Simulation summary

Crystal  Space group  System  Functional  Remark  Result  measured
Y2Cu2O5  P21/m, No. 11  -  r²SCAN+U  -  ρ_calc 5.14 g/cm^3  -
α-Ag3VO4  -  -  r2SCAN  -  computed minimum direct band gap 1.44 eV  -
Mg9Mn6V5O20  I-4m2, No. 119  -  r²SCAN+U  -  maximum magnetic moment on an individual atom 4.20 μ_B; volume magnetization μ0M 0.44 T; energy change from FM to the most stable non-FM ordering -124 meV per magnetic atom  -
Y3In2  P4/mbm, No. 127  -  the RPA on formation and cohesion (on r²SCAN's orbitals)  from fcc In  random-phase-approximation (RPA) formation energy -0.44 eV/atom  -
SbO2  P-6m2, No. 187  -  a learned potential, on a structure that the potential relaxed and DFT didn't  -  mean atomic volume of the structure optimised with a machine-learned potential and not with DFT 15.87 Å³ per atom; MLIP formation energy (MLIP-relaxed structure, no DFT relaxation) -1.349 eV/atom; machine-learned force field energy above the hull of competing phases (MLFF-optimised geometry, not optimised by DFT) 250 meV per atom  Sb2O4 (cervantite, Pna21): formation enthalpy -907.5 kJ/mol (298.15 K); SbO2 (Pna21): volume 12.81 Å³/atom (diffraction)
CoTcO3  R-3, No. 148  -  r²SCAN+U  -  net spin moment 0.00 μB/atom  -
LuCu7O12  Im-3, No. 204  -  r²SCAN+U  -  ρ_calc 7.16 g/cm^3; E_compound − E_competing phases 119 meV per atom  -
Ti2O3(NO3)2  P-1, No. 2  -  r²SCAN+U+rVV10  -  E_f -1.64 eV/atom  -
Ag2BeSnSe4  I-4, No. 82  light: sun, lifetime: 1, gap: HSE06, bands: semilocal  AMSET (on r²SCAN's bands)  -  μe in the photovoltaic cell 487.6 cm² V⁻¹ s⁻¹; μh in the photovoltaic cell 36.9 cm² V⁻¹ s⁻¹  -
Hf3O5  P21/m, No. 11  -  r2SCAN  -  cell volume per atom 12.3 Å³ per atom  -
Hf2Ti2Pd  I4/mmm, No. 139  compare: mixture  PBEsol against the same mixture relaxed again  -  ΔE vs. competing-phase mixture (PBEsol) 38 meV per atom  -
SbTeI  P3m1  -  r²SCAN+rVV10  -  modulus of rigidity (G) 13 GPa; Young's modulus E 33 GPa  -
La2AlSe5  P4/mmm  -  r²SCAN+rVV10  -  ρ_calc 5.82 g/cm^3; E_compound − E_competing phases 205 meV per atom; cohesion energy 4.84 eV/atom; Fermi-level density of states 0.19 per eV per atom  -
Cs2Au3  Immm, No. 71  -  r2SCAN  -  net spin moment 0.00 μB/atom  -
ScVTe2  P-3m1, No. 164  -  r²SCAN+rVV10  -  cell volume per atom 24.0 Å³ per atom  -
GaSnTaO6  P-1, No. 2  -  r²SCAN+rVV10  -  computed minimum direct band gap 2.92 eV  -
MnCo2Ru2B  P63/mmc, No. 194  -  r2SCAN  -  ρ_calc 9.47 g/cm^3; E_compound − E_competing phases 300 meV per atom; cohesion energy 5.14 eV/atom; Fermi-level density of states 0.78 per eV per atom  -
α-MnTe  P63/mmc, No. 194  -  r²SCAN+rVV10  -  cell volume per atom 24.1 Å³ per atom  volume 25.08 Å³/atom (diffraction)
BaZnO2  P3121, No. 152  (02-21) face  r2SCAN  -  surface energy σ 0.91 J/m2  -
Nb6Mn6Zn2GeSi3  P-6  -  r2SCAN  -  maximum magnetic moment on an individual atom 3.35 μ_B; volume magnetization μ0M 0.72 T; magnitude of the spin polarisation of the Fermi-level density of states 21 %; energy change from FM to the most stable non-FM ordering 35 meV per magnetic atom  -
MnRhSi  Pnma, No. 62  (100) face  r2SCAN  -  surface energy σ 1.81 J/m2  -
Co2Rh  I4/mmm, No. 139  -  r²SCAN+DMFT at 600 K with a fixed double counting  -  magnetic-ion share of the DMFT DOS at the gap edge where that share is smaller (0 if gapless or if a wide band sets the gap) 0.00 %  -
Ni2Cu3  P-3m1, No. 164  (10-10) face  r2SCAN  -  surface energy σ 2.02 J/m2  -
AlB8  Pm, No. 6  -  r2SCAN  -  cell volume per atom 7.9 Å³ per atom  -